We ran HSE06 on GaIn₂Sc₃N₆ (space group P-3m1) and found that its calculated direct band gap is 3.563 eV.

When HgAg₂GeS₃Te (space group Cm) (+3% biaxial strain in the (001) plane, other dimensions held) is calculated with PBEsol (remark: without LO-TO splitting), the highest optical phonon frequency at Γ is 326 cm-1.

When MoBr₆ (space group P-31m) (at 3 GPa) is calculated with r2SCAN+D3(BJ), the V/N is 26 Å^3/atom.

When AgHg2I5 (space group P1) is calculated with r2SCAN+D3(BJ)-ATM, the conduction-band effective mass is 0.40 m₀.

We ran HISS on RuAu (space group P4/nmm) and found that its V/N is 15 Å^3/atom.

When PdZnCu₂ (space group Fm-3m) is calculated with PBEsol (remark: doubtful: the cell and its end members may not have kept one structure), the formation energy referenced to the Pm-3m phases of CuZn and CuPd is -64.17 meV/atom.

We ran HSE06 on AuCu5Al2 (space group I4/mmm) and found that its calculated energy gap is 0.0 eV.

When MgZn3S4 (space group P-4m2) (on the lattice of CdZn3S4) is calculated with N12-SX, the calculated energy gap is 3.6 eV. Experimentally, Zn0.75Mg0.25S (alloy, P63mc) has a band gap of 3.95 eV (film, 300 K, optical transmission).

We ran r2SCAN on Cd2Pb2SeTe3 (space group P3m1) (on the lattice of Cd2Hg2SeTe3) and found that its mean nearest-neighbour distance is 2.760 Å and its average of the 4 shortest interatomic distances from the Pb site is 2.891 Å.

We ran PBEsol on Na₂K₂OSe (space group P4mm) (+0.8% biaxial strain in the (100) plane) and found that its frequency of the lowest Γ-point optical mode (negative values denote imaginary frequencies) is -48.06 cm-1, its mean electronic dielectric constant ε∞ is 3.817 and its direction-averaged n(0) is 1.954.

When VScO₄ (space group P2/c) is calculated with HSE06, the calculated direct band gap is 3.582 eV. Measurements on VScO4 (I41/amd) find an optical gap of 3.49 eV (77 K, lowest band of the luminescence excitation spectrum).

When Cu₂AuZr (space group Pmm2) is calculated with PBEsol, the room-temperature resistivity is 20 μΩ-cm.

We ran r2SCAN+D4 on Ca₂BaI₂Br₄ (space group C2) (remark: doubtful: it includes the strain energy of another functional's geometry) and found that its formation energy referenced to the P-31m phases of BaCa₂Br₆ and BaCa₂I₆ is -1.833 meV/atom.

We ran PBEsol on Zn₂MgPBr₃ (space group Pm) (on the lattice of CdZn2PBr3) and found that its calculated energy gap is 1.8 eV.

We ran r2SCAN+D3(BJ) on PtSnZr₂Se₈ (space group P3m1) (+2% biaxial strain in the (0001) plane) and found that its V/N is 25 Å^3/atom.

When Ru₃TaB (space group Pm-3m) is calculated with PBEsol, the bulk elastic modulus is 299 GPa.

When Mg₅S₂Te₃ (space group I-4m2) is calculated with HSE06 (remark: doubtful: it includes the strain energy of another functional's geometry), the ΔHf is -1.2 eV/atom.

We ran HSE06+D3(BJ) on MoCu₂Br₆ (space group R-3) and found that its magnetization M is 0.2 μ_B/atom.

We ran HSE06 on MnCaF₆ (space group R-3m) (on the lattice of SrMnF6) and found that its calculated energy gap is 5.2 eV.

When Ga3AlP2As2 (space group Fmm2) is calculated with r2SCANh, the V/N is 21 Å^3/atom.

When Cd₃PbSeS₃ (space group Cm) is calculated with r2SCAN, the largest normal-mode wavenumber at the simulation cell's Brillouin-zone center is 283.1 cm-1 and the formation energy referenced to the I-42m phases of PbCd₃Se₄ and PbCd₃S₄ is -4.765 meV/atom.

When RbAlSi (space group P-6m2) is calculated with optB88-vdW, the frequency of the lowest Γ-point optical mode (negative values denote imaginary frequencies) is 83.88 cm-1.

When Ca2PtPd (space group P4/mmm) is calculated with PBEsol, the frequency of the lowest Γ-point optical mode (negative values denote imaginary frequencies) is 71.82 cm-1, the 300 K lattice-scattering resistivity in the basal plane is 10.76 μΩ-cm, the phonon-limited resistivity along the c axis at 300 K is 4.453 μΩ-cm, the dimensionless electron–phonon coupling λel-ph is 0.129 and the electron mean free path at 300 K is 26.62 nm.

We ran HSE06 on ZrTaIrSi2 (space group F222) (remark: doubtful: it relaxed to a cell whose proportions differ from the given one's by over 8%) and found that its calculated energy gap is 0.0 eV.

We ran HSE06 on C54 TiSi₂ (space group Fddd) (-3.6% biaxial strain in the (001) plane) and found that its V/N is 13 Å^3/atom. In experiments on unstrained TiSi2 (Fddd), the volume is 14.14 Å³/atom (diffraction).

When Al₃PSb₂ (space group I-4m2) (at 3 GPa) is calculated with r2SCAN, the relative change in volume ΔV/V0 is -4.143 %.

We ran rev-vdW-DF2 on 4H-SnS2 (space group P63mc) (remark: without LO-TO splitting) and found that its highest optical phonon frequency at Γ is 337 cm-1. When SnS2 (P-3m1) is measured, the highest zone-centre phonon is 339 cm⁻¹ (single crystal, room-temperature far-infrared reflectivity).

When Ca₂Sb₂O₇ (space group P-1) is calculated with r2SCAN, the frequency of the lowest Γ-point optical mode (negative values denote imaginary frequencies) is 65.01 cm-1, the mean electronic dielectric constant ε∞ is 3.312 and the direction-averaged n(0) is 1.820.

When IrPt₅Ge₂Si (space group Amm2) is calculated with PBEsol, the V/N is 15 Å^3/atom.

When BiCu₃Te₄ (space group I4/mmm) is calculated with PET-OMat-S (machine-learned potential), the ΔHf is 0.1 eV/atom.

We ran HSE06 on PbZn₂O₄ (space group Fd-3m) and found that its calculated direct band gap is 1.098 eV.

When Zn₃MgHg₂S₆ (space group Cm) (+2.25% shear strain between [001] and [010]) is calculated with r2SCAN (remark: without LO-TO splitting), the highest optical phonon frequency at Γ is 361 cm-1.